revPBE run on C54 TiSi2 in Fddd finished: G_iso = 109 GPa, aggregate Young's modulus = 258 GPa, isotropic Poisson ratio ν = 0.186, C11 = 301 GPa, C12 = 25.7 GPa, C13 = 81.2 GPa [expt.: shear modulus = 115 GPa, Young's modulus = 270 GPa (orthorhombic), Poisson's ratio = 0.24]
r²SCANh run on tetragonal BiOI in P4/nmm (remark: the highest of several in any direction) finished: ωLO(Γ) = 507 cm-1
LDA run on A15 V3Sn finished: average volume per atom = 14.3 Å³ per atom [expt.: volume = 15.39 Å³/atom (diffraction)]
optB86b-vdW run on alpha-Sm in R-3m (remark: 4f moments left out) finished: net magnetization = 0.00 μB/atom